Calculated properties

Calculations on LiCaSn (P-6m2) with r2SCAN meta-GGA (remark: without LO-TO splitting) yield a top zone-centre optical mode of 347 1/cm.

With PET-OMat-S (machine-learned potential), we obtain for CuNiRh₂F₁₂ (P1̄, No. 2) (remark: without LO-TO splitting) a top zone-centre optical mode of 611 1/cm.

With PET-MAD-S 1.6 (machine-learned potential), we obtain for HfZrN2 (P4/mmm) (+0.8% biaxial strain in the (001) plane) (remark: without LO-TO splitting) a top zone-centre optical mode of 494 1/cm.

Calculations on NiAs-type MnSe (+1% axial strain in the [11̄00] direction) with DFT-LDA (remark: without LO-TO splitting) yield a top zone-centre optical mode of 198 1/cm.

With PBEsol+U, we obtain for ordered Mg₀.₅Zn₀.₅O (R3̄m, No. 166) ((0001) in-plane biaxial strain of -4.5%) (remark: without LO-TO splitting) a top zone-centre optical mode of 580 1/cm.

Calculations on B2NP (Cmm2) with GFN1-xTB (tight binding) (remark: without LO-TO splitting) yield a top zone-centre optical mode of 1183 1/cm.

With MACE-MPA-0 (machine-learned potential), we obtain for GeS₂O₆ (P2₁/c, No. 14) (remark: without LO-TO splitting) a top zone-centre optical mode of 879 1/cm.

Calculations on Al₂Ti (Fm3̄m, No. 225) with DFT (PBE) (remark: without LO-TO splitting) yield a top zone-centre optical mode of 316 1/cm.

Measurements on NaBr (Fm-3m) find a highest zone-centre phonon of 135 cm⁻¹ (film, far-infrared transmission). With r²SCAN+D4, we obtain for rock-salt NaBr (Fm-3m) (remark: without LO-TO splitting) a top zone-centre optical mode of 135 1/cm.

Calculations on LuSc3Ga2Al2O12 (R3) (+2.4% uniaxial strain along [0001], other dimensions held) with DFT (PBE) (remark: without LO-TO splitting) yield a top zone-centre optical mode of 669 1/cm.

With PET-OMat-S (machine-learned potential), we obtain for HfSiSe (P4/nmm, No. 129) ((001) in-plane biaxial strain of -1%) (remark: doubtful: it relaxed to a cell whose proportions differ from the given one's by over 8%; without LO-TO splitting) a top zone-centre optical mode of 330 1/cm.

With r2SCAN meta-GGA, we obtain for an isolated sheet of SnSe₂ (remark: without LO-TO splitting) a top zone-centre optical mode of 261 1/cm.

In experiments on CdF2 (Fm-3m), the highest zone-centre phonon is 315 cm⁻¹ (300 K, Raman scattering). With RPBE, we obtain for fluorite CdF₂ (remark: without LO-TO splitting) a top zone-centre optical mode of 271 1/cm.

With r2SCAN meta-GGA, we obtain for CdZnS2 (R3m) (remark: without LO-TO splitting) a top zone-centre optical mode of 338 1/cm.

Calculations on HgZnS2 (P3m1) with DFT (PBE) (remark: without LO-TO splitting) yield a top zone-centre optical mode of 306 1/cm.

Calculations on MgGaCH (P4/mmm, No. 123) (lattice parameters set to MgAlCH values) with DFT (PBEsol) (remark: without LO-TO splitting) yield a top zone-centre optical mode of 847 1/cm.

With DFT (PBEsol), we obtain for Cu4NH (P-43m) (+2.4% biaxial strain in the (001) plane) (remark: without LO-TO splitting) a top zone-centre optical mode of 1381 1/cm.

Calculations on TiSi (Cmmm, No. 65) (at a pressure of 5 GPa) with PET-OMat-S (machine-learned potential) (remark: without LO-TO splitting) yield a top zone-centre optical mode of 385 1/cm.

In the lab, ZrC (Fm-3m) shows a zone-centre TO phonon of 13 THz (zone-centre optical mode, TO and LO not distinguished). With DFT (PBE), we obtain for rock-salt ZrC (Fm-3m) (remark: without LO-TO splitting) a top zone-centre optical mode of 421 1/cm.

Calculations on MgAl₂S₄ (Fd3̄m, No. 227) with DFT-LDA (remark: without LO-TO splitting) yield a top zone-centre optical mode of 435 1/cm.

Calculations on alpha2-Ti₃Ga with r2SCAN meta-GGA (remark: without LO-TO splitting) yield a top zone-centre optical mode of 297 1/cm.

Calculations on Hf2SnSiO8 (I-4m2) (+3% biaxial strain in the (100) plane) with r2SCAN meta-GGA (remark: without LO-TO splitting) yield a top zone-centre optical mode of 903 1/cm.

Calculations on Cd₃Hg₃Zn₂Se₈ (Cmm2, No. 35) (+2.4% (001) biaxial strain, out-of-plane dimension fixed) with Stillinger-Weber (force field) (remark: without LO-TO splitting) yield a top zone-centre optical mode of 284 1/cm.

Calculations on MgGa2GeN4 (Pmm2) (-2% biaxial strain in the (001) plane) with PET-MAD-S 1.6 (machine-learned potential) (remark: without LO-TO splitting) yield a top zone-centre optical mode of 790 1/cm.

Calculations on an isolated sheet of WSe₂ with r2SCAN meta-GGA (remark: without LO-TO splitting) yield a top zone-centre optical mode of 307 1/cm.

Calculations on AgHgSbS₃ (Cc, No. 9) with PET-OMAD-S (machine-learned potential) (remark: without LO-TO splitting) yield a top zone-centre optical mode of 314 1/cm.

Calculations on ordered Cd₀.₅Hg₀.₅Se (P3m1, No. 156) with DFT (PBE) (remark: without LO-TO splitting) yield a top zone-centre optical mode of 169 1/cm.

With DFT-LDA, we obtain for CaMg2Bi2 (P-3m1) (+3% uniaxial strain along [0001]) (remark: without LO-TO splitting) a top zone-centre optical mode of 236 1/cm.

With MACE-MPA-0 (machine-learned potential), we obtain for YLuTa₂O₈ (P2, No. 3) (remark: without LO-TO splitting) a top zone-centre optical mode of 783 1/cm.

As measured, MgSiO3 (R-3) has a highest zone-centre phonon of 802 cm⁻¹ (powder, 293 K, Raman spectroscopy). With MACE-MPA-0 (machine-learned potential), we obtain for MgSiO3 (R3c) (remark: without LO-TO splitting) a top zone-centre optical mode of 823 1/cm.

With SevenNet-l3i5 (machine-learned potential), we obtain for Cu₄NCl (P4̄3m, No. 215) (remark: without LO-TO splitting) a top zone-centre optical mode of 492 1/cm.

With DFT (PBEsol), we obtain for ordered Sn₀.₅Ge₀.₅O₂ (Cmmm, No. 65) ((001) in-plane biaxial strain of -1%) (remark: without LO-TO splitting) a top zone-centre optical mode of 792 1/cm.